compound, space group, experimental value, method, cell volume per atom [Å3/atom]
TlBeCl3, Pnma, -, r²SCAN, 25
Li4Ni5Al11, I4/m, -, GGA-PBE, 13
YCuGeH, P-6m2, -, r²SCAN, 14
iron(III) iodate (Fe(IO3)3), R-3, -, r²SCAN+rVV10, 14
KBaSb, P6_3/mmc, -, r²SCAN, 39
Ag2Cr3NbS8, C2, -, r²SCAN, 19
CoAsO4, Imma, -, r²SCAN+U, 11
BaSrZnWO6, I-4, -, HSE06, 13
elpasolite Rb2NaYbF6, -, -, r²SCAN, 17
KNaO, P4/nmm, -, HSE06, 16
CrO(OH), Pmn21, volume 7.82 Å³/atom (diffraction), GGA-PBE, 8
manganese dioxide (MnO2), C2/m, MnO2 (P42/mnm): volume 9.30 Å³/atom (diffraction), r²SCAN+U, 12